{"formula": "MgLu2CoO6", "sg": "R-3, #148", "xc": "r²SCAN+rVV10", "V/N [Å3/atom]": 10}
{"formula": "MgHgO2", "sg": "R-3m, #166", "xc": "DFT-PBEsol", "remark": "doubtful", "birefringence Δn (ne − no)": 0.276}
{"formula": "CaAuLi", "sg": "Imm2, #44", "case": "at 6 GPa", "xc": "DFT-HSE06", "V/N [Å3/atom]": 20}
{"formula": "Sc3SiTe2", "sg": "Immm, #71", "xc": "DFT-r2SCAN", "formation energy per atom [eV/atom]": -1.2}
{"formula": "In3Al2P3As2", "sg": "R3m, #160", "case": "at 6 GPa", "xc": "DFT-r2SCAN", "remark": "without LO-TO splitting", "top zone-centre optical mode [cm-1]": 476}
{"formula": "rutile vanadium(IV) oxide", "sg": "P42/mnm, #136", "xc": "DFT-HSE06", "maximum local spin moment [Bohr magnetons]": 0.893}
{"formula": "Ga2Se2Te", "sg": "I41md, #109", "xc": "BLYP", "V/N [Å3/atom]": 33, "expt.": "volume = 28.26 Å³/atom (diffraction)"}
{"formula": "Zn2SSe", "sg": "P-4m2, #115", "xc": "DFT (LDA)", "computed band-gap energy [eV]": 1.6}
{"formula": "AgAlSnTe2S2", "sg": "C2", "xc": "BEEF-vdW", "formation energy per atom [eV/atom]": -0.4}
{"formula": "W3S5Se", "sg": "P3m1, #156", "xc": "r²SCAN+D3(BJ)", "electron effective mass [m_0]": 0.43}
{"formula": "La2AuAg3", "sg": "Pmm2, #25", "case": "at 1 GPa", "xc": "DFT-HSE06", "remark": "without LO-TO splitting", "top zone-centre optical mode [cm-1]": 157}
{"formula": "Hg5S3SeTe", "sg": "R3m, #160", "xc": "DFT-r2SCAN", "ρ [g/cm^3]": 7.609, "mean NN distance [Å]": 2.608, "cell length a [Å]": 4.314, "c-axis lattice parameter [Å]": 53.05, "mean Hg-site bond distance (CN = 4) [Å]": 2.649}
{"formula": "Mg2PtRhCu4", "sg": "I4/mmm, #139", "xc": "DFT-PBEsol", "lowest zone-centre optic mode frequency (negative when imaginary) [cm-1]": 78.87}
{"formula": "VNb2TaC4", "sg": "Pmmm, #47", "xc": "DFT (LDA)", "mean density of states in a window of roughly ±0.2 eV centred on EF [states/eV per atom]": 0.424}
{"formula": "W2IrRh", "sg": "P4/mmm", "xc": "DFT-HSE06", "computed band-gap energy [eV]": 0.0}
{"formula": "LiBeP", "sg": "P63/mmc, #194", "xc": "DFT-PBEsol", "static εr": 22}
{"formula": "NiRh2Ga3", "sg": "P4/mmm, #123", "case": "on the lattice of IrRh2Ga3", "xc": "DFT-r2SCAN", "mean density of states in a window of roughly ±0.2 eV centred on EF [states/eV per atom]": 0.520, "free-carrier plasma energy averaged over all directions [eV]": 4.760, "ωp (basal plane) [eV]": 4.841, "c-axis unscreened plasma energy [eV]": 4.593, "orientationally averaged ρλ figure of merit [10⁻¹⁶ Ω m²]": 11.81, "basal-plane ρλ [10⁻¹⁶ Ω m²]": 12.21}
{"formula": "Heusler TiRu2Sn", "sg": "Fm-3m, #225", "xc": "DFT-PBEsol", "mean density of states in a window of roughly ±0.2 eV centred on EF [states/eV per atom]": 0.136}
{"formula": "ZrRu4Ga3", "sg": "P4/mmm, #123", "xc": "r²SCAN+rVV10", "mean density of states in a window of roughly ±0.2 eV centred on EF [states/eV per atom]": 0.728}
{"formula": "Ba2SrNb2O8", "sg": "R-3m", "case": "on the lattice of Ba2SrV2O8", "xc": "DD-RSH-CAM", "computed Eg (direct) [eV]": 7.721}
{"formula": "SrFe2Sb2", "sg": "P-3m1, #164", "xc": "DFT-PBEsol", "ρ [g/cm^3]": 6.372, "mean NN distance [Å]": 2.659, "cell length a [Å]": 4.024, "c-axis lattice parameter [Å]": 8.228, "mean Fe-site bond distance (CN = 7) [Å]": 2.623}
{"formula": "ZnCd2Ge3As6", "sg": "C2, #5", "xc": "DFT-r2SCAN", "mean density of states in a window of roughly ±0.4 eV centred on EF [states/eV per atom]": 0.133, "frequency of the highest optical mode at Γ in the computed cell [cm-1]": 274.6, "excess enthalpy over a mechanical mixture of P-4m2 ZnGeAs2 and P-4m2 CdGeAs2 [meV/atom]": 7.568}
{"formula": "Ba6Se3TeS2", "sg": "C2/m, #12", "xc": "DFT-r2SCAN", "remark": "doubtful", "electron effective mass [m_0]": 0.43}
{"formula": "LiAgIn2S4", "sg": "I-4, #82", "case": "on the lattice of LiAgGa2S4", "xc": "DFT-HSE06", "computed band-gap energy [eV]": 2.7}